DFT results

According to PBEsol, trigonal NaLiMgTe2 (space group P3m1) has a theoretical minimum direct band gap of 1.881 eV.
Measurements on AlPO4 (P3121) find a volume of 12.89 Å³/atom (diffraction). According to PET-OMAD-S (machine-learned potential), orthorhombic aluminum phosphate (space group Cmcm) has a cell volume per atom of 9.7 Å^3/atom.
At the r2SCAN level, hexagonal Ta2ZrN3 (space group P-62c) shows a density of states N(E) averaged over approximately EF ± 0.4 eV of 0.235 states/eV per atom.
At the MACE-MPA-0 (machine-learned potential) level, NbSi3C4 (space group Cm) shows an incompressibility of 187 GPa.
According to vdW-DF3-opt1, rhombohedral K4BeAs2 (space group R-3m) has a theoretical minimum direct band gap of 0.858 eV.
At the SevenNet-0 (machine-learned potential) level, ScPd4Au (space group F-43m) (remark: without LO-TO splitting) shows a top zone-centre optical mode of 311 1/cm.
According to rMS-RPBEl, tetragonal Hf4PbGeAs6 (space group I-42m) has a density of states N(E) averaged over approximately EF ± 0.4 eV of 0.391 states/eV per atom.
At the HSE06 level, tetragonal KTaAs2 (space group I-42d) (biaxially strained by +0.8% in the (001) plane) shows an εzz (z normal to the (001) plane) of -1.293 %.
At the optB88-vdW level, tetragonal Pd2AuZn3 (space group P4/mmm) shows a theoretical bandgap energy of 0.00 eV.
At the r2SCAN level, beta-beryllium oxide (biaxially strained by -1.2% in the (001) plane) shows an εzz (z normal to the (001) plane) of 0.594 %.
At the PBEsol+U level, MgCdZnS3 (space group Cm) shows a CBM effective mass of 0.19 mₑ.
According to PBEsol, MnNiIrPt (space group Pmmm) has a theoretical bandgap energy of 0.00 eV.